Simulation summary

Crystal; Space group; Case; expt.; Functional; Remark; Result
matlockite-type BaFCl; -; -; -; PBEsol; -; "calculated widest gap near the Fermi level 5.225 eV; calculated gap between filled and empty levels 5.225 eV"
epsilon-indium monoselenide; -; neutral Se vacancy defect (site 1 of 2), 32-atom cell; undoped InSe (P-6m2): band gap = 1.31 eV (4 K, near-band-edge photoluminescence peak); PBE0@PBE; -; "calculated widest gap near the Fermi level 1.381 eV; calculated gap between filled and empty levels 1.381 eV"
trigonal ordered Mg0.5Zn0.5O; P3m1; Al dopant on a Zn site, 25% Al; Mg0.5Zn0.5O (alloy): band gap = 4.5 eV (film, metastable solid solution); TPSS; -; "calculated widest gap near the Fermi level 2.114 eV; calculated gap between filled and empty levels 0.000 eV"
rhombohedral ordered Si0.5Ge0.5; R-3m; neutral Ge antisite on the Si site, 52-atom cell; Si0.5Ge0.5 (alloy, amorphous): optical gap = 1.45 eV (film, hydrogenated a-Si,Ge:H, about 50 at.% Ge, glow discharge, Tauc plot); HSE06; doubtful: the step to a band edge, which was taken from another method's bands, may not hold here; "calculated widest gap near the Fermi level 1.093 eV; calculated gap between filled and empty levels 1.093 eV"
InGaZnO4; R3m; -; InGaZnO4 (R-3m): band gap = 3.27 eV (powder, optical gap); HSE06; -; "calculated widest gap near the Fermi level 2.795 eV; calculated gap between filled and empty levels 2.795 eV"
orthorhombic RbThCuS3; Cmcm; -; -; HSE03; -; "calculated widest gap near the Fermi level 2.843 eV; calculated gap between filled and empty levels 2.843 eV"
ScAlN2; C2/m; -; -; r2SCAN; -; "calculated widest gap near the Fermi level 1.179 eV; calculated gap between filled and empty levels 1.179 eV"
CuAu-ordered Ga0.5Al0.5N; -; Ge dopant on a Ga site, 25% Ge; -; r2SCAN; -; "calculated widest gap near the Fermi level 2.995 eV; calculated gap between filled and empty levels 0.000 eV"
KNbO3; Pm; neutral O vacancy (6-fold site), 30-atom cell; -; PBE; -; "calculated widest gap near the Fermi level 1.742 eV; calculated gap between filled and empty levels 0.000 eV"
Sr2NBr; R-3m; O substituting for N, 1 in 7; -; PBEsol+D3(BJ); -; "calculated widest gap near the Fermi level 1.710 eV; calculated gap between filled and empty levels 0.000 eV"
chalcopyrite BeSnAs2; -; Al dopant on a Sn site, 1 in 8; -; r2SCAN; -; "calculated widest gap near the Fermi level 0.988 eV; calculated gap between filled and empty levels 0.000 eV"
trigonal GaAl5N6; P3m1; Se dopant on a N site (site 5 of 6), 1 in 24; -; PBE+D4; -; "calculated widest gap near the Fermi level 1.304 eV; calculated gap between filled and empty levels 0.000 eV"
monoclinic ordered GaP0.5As0.5; Cm; Se dopant on an As site, under -0.75% of biaxial strain in the (11-20) plane ({110} on the underlying cubic axes), 25% Se; undoped GaP0.5As0.5 (alloy, F-43m): band gap = 2.0 eV (300 K); LDA; -; "calculated widest gap near the Fermi level 0.540 eV; calculated gap between filled and empty levels 0.000 eV"
reidite (ZrSiO4); I41/a; Nb substituting for Zr, 1 in 4; undoped ZrSiO4 (body-centred tetragonal, I41/amd): band gap = 6.5 eV (approximate experimental value); PBEsol; -; "calculated widest gap near the Fermi level 2.707 eV; calculated gap between filled and empty levels 0.862 eV"
perovskite KMgF3; Pm-3m; neutral F vacancy, 40-atom cell; -; PBEsol; -; "calculated widest gap near the Fermi level 5.176 eV; calculated gap between filled and empty levels 0.984 eV"
ZrTiS4; P-3m1; neutral S interstitial, 24-atom cell; -; HSE03; doubtful: the moment doesn't fit the electron count, so bands are partly filled on this k-mesh; "calculated widest gap near the Fermi level 0.356 eV; calculated gap between filled and empty levels 0.000 eV; net spin moment of the cell 1.5 μB; largest spin moment on one atom 0.266 μB"
tetragonal TiSnS4; I-4; neutral Sn vacancy defect, 30-atom cell; -; AM05; -; "calculated widest gap near the Fermi level 0.728 eV; calculated gap between filled and empty levels 0.728 eV"
tetragonal WO3 (tungsten trioxide); P-421m; neutral O self-interstitial, 32-atom cell; undoped WO3 (P21/c): band gap = 2.7 eV (indirect); HSE06@PBE; doubtful; calculated widest gap near the Fermi level 2.397 eV
α-lithium iodate; -; -; band gap = 4.43 eV (experimental indirect gap at room temperature); HSEsol; -; "calculated widest gap near the Fermi level 4.925 eV; calculated gap between filled and empty levels 4.925 eV"
trigonal InGa3Al2N6; P3m1; neutral Ga vacancy defect (site 3 of 3), 36-atom cell; -; PBEsol; doubtful: the moment doesn't fit the electron count, so bands are partly filled on this k-mesh; "calculated widest gap near the Fermi level 0.751 eV; calculated gap between filled and empty levels 0.000 eV"
monoclinic ordered ZnSn0.5Ge0.5N2; Pc; neutral N vacancy defect (site 4 of 4), 32-atom cell; -; PBE; doubtful: the moment doesn't fit the electron count, so bands are partly filled on this k-mesh; "calculated widest gap near the Fermi level 1.243 eV; calculated gap between filled and empty levels 0.000 eV"
monoclinic Si2GeN4; P21/m; -; -; GFN1-xTB (tight binding); -; "calculated widest gap near the Fermi level 3.692 eV; calculated gap between filled and empty levels 3.692 eV"
rhombohedral Y3ScO6; R3; Hf dopant on an Y site (site 3 of 3), 1 in 9; -; HSE06; -; "calculated widest gap near the Fermi level 5.454 eV; calculated gap between filled and empty levels 0.311 eV; net spin moment of the cell 1 μB; largest spin moment on one atom 0.224 μB"
tetragonal ZnGeP2 (zinc germanium phosphide); P-4m2; neutral P antisite on the Zn site, 32-atom cell; undoped ZnGeP2 (chalcopyrite, I-42d): band gap = 2.2 eV (298 K); mBJ; -; "calculated widest gap near the Fermi level 0.718 eV; calculated gap between filled and empty levels 0.000 eV"